[MACE-MPA-0 (machine-learned potential)] monoclinic Ni5Ge2Si3 (space group #12): volume = 13.0 Å³ per atom
[rev-vdW-DF2] trigonal PbSi3C2Ge2 (space group #156): volume = 16.5 Å³ per atom
[PET-OMat-S (machine-learned potential)] rock-salt HfC: volume = 12.5 Å³ per atom
[PBE+D3(BJ)] CdSnO2 (space group P4mm), at 3 GPa: volume = 15.7 Å³ per atom
[PET-OMat-S (machine-learned potential)] tetragonal Pt-Pd-Ni compound PtPdNi2 (space group #99): volume = 13.2 Å³ per atom
[GGA-PBE] tetragonal Ti2PN (space group #123), pressure: 6 GPa: volume = 12.3 Å³ per atom
[PBE+D3(BJ)] orthorhombic Sb2Se3 (space group #62): volume = 26.3 Å³ per atom [experimental value: volume 27.09 Å³/atom (diffraction)]
[MACE-MPA-0 (machine-learned potential)] hexagonal Ba-Pt-Sn compound BaPtSn (space group #187): volume = 30.8 Å³ per atom
[PET-OMat-S (machine-learned potential)] hexagonal Mg2Ni, under biaxial strain of -1.2% in the (11-20) plane: volume = 16.7 Å³ per atom [experimental value: unstrained Mg2Ni (P6222): volume 17.25 Å³/atom (diffraction)]
[GGA-PBEsol] rhombohedral tin mercury selenide SnHgSe2 (space group #166): volume = 24.3 Å³ per atom
[MACE-MPA-0 (machine-learned potential)] Ba2SnAs2 (space group Cmc21): volume = 33.9 Å³ per atom
[r²SCAN] defect chalcopyrite ZnGa2Se4 (space group #82), under biaxial strain of +1% in the (001) plane: volume = 24.4 Å³ per atom
[r²SCAN] YAlO3 (space group R32), +1.2% uniaxial strain along [1-100]: volume = 11.4 Å³ per atom [experimental value: unstrained YAlO3 (P63/mmc): volume 12.34 Å³/atom (diffraction)]
[vdW-DF2] NaCl-type YS: volume = 22.8 Å³ per atom [experimental value: volume 20.65 Å³/atom (diffraction)]
[revPBE+D3(BJ)] hexagonal LaCl3 (space group P63/m): volume = 26.0 Å³ per atom
[GGA-PBE] hexagonal cesium titanium chloride CsTiCl3 (space group #194): volume = 28.6 Å³ per atom
[rev-vdW-DF2] BaPbSn2O6 (space group Amm2), +0.8% biaxial strain in the (001) plane: volume = 14.4 Å³ per atom
[GFN1-xTB (tight binding)] rhombohedral In5B2P4As3 (space group #160): volume = 22.9 Å³ per atom
[GGA-PBEsol] rhombohedral In5Sb4As (space group #160), -1.5% axial strain in the [0001] direction: volume = 33.1 Å³ per atom
[SevenNet-l3i5 (machine-learned potential)] LiNbO3-type InFeO3 (space group #161), under biaxial strain of +2% in the (11-20) plane (remark: not the ground state): volume = 12.0 Å³ per atom [experimental value: unstrained InFeO3 (P63/mmc): volume 11.67 Å³/atom (296 K, diffraction)]
[PET-OMAD-S (machine-learned potential)] rhombohedral Zn5S4Se (space group #160): volume = 19.8 Å³ per atom
[GGA-PBEsol] ScCd4 (space group I4/m), -2% uniaxial strain along [001]: volume = 20.4 Å³ per atom
[PBE+D3(BJ)] monoclinic TiPt3SSe7 (space group #6), +1.6% axial strain in the [010] direction (remark: doubtful: it relaxed to a cell whose proportions differ from the given one's by over 8%): volume = 20.1 Å³ per atom
[DFT-LDA] Na2HCl (space group R-3m), +3% biaxial strain in the (0001) plane: volume = 17.9 Å³ per atom
[PET-OMat-S (machine-learned potential)] rhombohedral Mg2STe (space group #166): volume = 22.1 Å³ per atom
[vdW-DF-cx] cubic perovskite CsPbI3: volume = 49.9 Å³ per atom [experimental value: CsPbI3 (Pnma): volume 44.39 Å³/atom (293 K, diffraction)]
[r²SCAN+D3(BJ)] tetragonal strontium calcium molybdenum oxide Sr2CaMoO6 (space group #87): volume = 13.6 Å³ per atom [experimental value: Sr2CaMoO6 (P21/c): volume 13.79 Å³/atom (diffraction)]
[GGA-PBEsol] Na4SSe (space group P4/mmm), -1% biaxial strain in the (001) plane: volume = 23.9 Å³ per atom
[GGA-PBEsol] CaPbTi2O6 (space group P4/mmm): volume = 11.7 Å³ per atom
[PET-MAD-S 1.6 (machine-learned potential)] monoclinic SnSi6C3 (space group #8), pressure: 3 GPa: volume = 13.5 Å³ per atom
[revPBE] trigonal MgZn2S2Se (space group #156), under biaxial strain of -1.5% in the (0001) plane: volume = 22.4 Å³ per atom
[GGA-PBE] PdCo3 (space group R-3m): volume = 12.2 Å³ per atom